Calculated properties

| crystal | space group | case | method | volume per atom [A^3/atom] | experiment |
|---|---|---|---|---|---|
| Nb3Ru4Ag | I4/mmm | - | optB88-vdW | 15.9 | - |
| Si | Ia-3 | at 3 GPa | GGA-PBEsol | 17.4 | Si (Ia-3) at ambient pressure: volume 18.26 Å³/atom (diffraction) |